formula, space group, case, functional, volume per atom [A^3/atom], measured
GeSiO4, Cmmm, -, GGA-PBEsol, 9, -
Na2ZnSiS2Se2, Fmm2, -1.2% biaxial strain in the (010) plane, LDA, 23, -
Y3AuAl3Si2, P-62m, -, optB88-vdW, 20, -
Zr2RuGe, P2_1/m, -, r²SCAN, 19, -
Hf4CuGaC2, P-6m2, -, GGA-PBEsol, 15, -
InGa3P3As, Amm2, -0.5% uniaxial strain along [001], MACE-MPA-0+D3(BJ) (machine-learned potential), 22, -
PbAl2ZrO6, P-3m1, -, GGA-PBEsol, 12, -
MgTe, F-43m, -1% uniaxial strain along [001], LAK, 35, unstrained MgTe (P63mc): volume 32.42 Å³/atom (diffraction)
WPt2Cu, P4/mmm, +1.5% biaxial strain in the (100) plane, rev-vdW-DF2, 15, -
wolframite InTaO4, P2/c, -, AM05, 12, volume 11.98 Å³/atom (diffraction)
Mg2ZrO4, C2/m, -, PET-OMAD-S (machine-learned potential), 13, -
antiperovskite Ca3SnO, Pm-3m, -4.5% uniaxial strain along [111], AM05+SOC, 21, unstrained Ca3SnO (Pm-3m): volume 22.59 Å³/atom (diffraction)